Computed values

Experimentally, CeNi2Al3 (P6/mmm) has a = 5.28, c = 4.04 Å (CaCu5 type superstructure). DFT-r2SCAN gives CeNi2Al3 (P6/mmm) a unit-cell parameter a of 5.276 Å.

In experiments on Ga2O3 (C2/m), a = 4.982, c = 13.433 Å (298 K, on the paper's own axes). DFT-PBEsol gives beta-Ga2O3 (C2/m) a unit-cell parameter a of 12.278 Å, a lattice constant b of 3.047 Å, a c-axis lattice parameter of 5.811 Å and a beta of 103.72 deg.

Measurements on Cd2Re2O7 (Fd-3m) find a = 10.226 Å (Ca2Nb2O7 type, 298 K). DFT-r2SCAN predicts that pyrochlore Cd2Re2O7 has a unit-cell parameter a of 10.232 Å.

In the lab, Ti2O3 (R-3c) shows a = 5.148, c = 13.63 Å (corundum type). optB86b-vdW gives corundum-type Ti2O3 (R-3c) a unit-cell parameter a of 5.077 Å and a c-axis lattice parameter of 13.884 Å.

Experimentally, Ba2SmInSe5 (Cmc21) has a = 4.287, b = 18.805, c = 13.25 Å (153 K, diffraction, on the paper's own axes). vdW-DF-cx predicts that Ba2SmInSe5 (barium samarium indium selenide) (Cmc21) has a unit-cell parameter a of 4.289 Å, a lattice constant b of 18.716 Å and a c-axis lattice parameter of 13.192 Å.

Experiment gives CsPbBr3 (Pnma) a = 5.874 Å (perovskite, on the paper's own axes). DFT-HSE06 gives orthorhombic CsPbBr3 (Pnma) a unit-cell parameter a of 8.486 Å, a lattice constant b of 11.834 Å and a c-axis lattice parameter of 8.189 Å.

Experiment gives CsBi3Se5 (Pnma) a = 22.74, b = 4.171, c = 12.472 Å (293 K, diffraction, on the paper's own axes). optB88-vdW predicts that CsBi3Se5 (Pnma) has a unit-cell parameter a of 22.640 Å, a lattice constant b of 4.193 Å and a c-axis lattice parameter of 12.540 Å.

RPBE predicts that goslarite (ZnSO4·7H2O) has a unit-cell parameter a of 6.963 Å, a lattice constant b of 12.212 Å and a c-axis lattice parameter of 12.780 Å.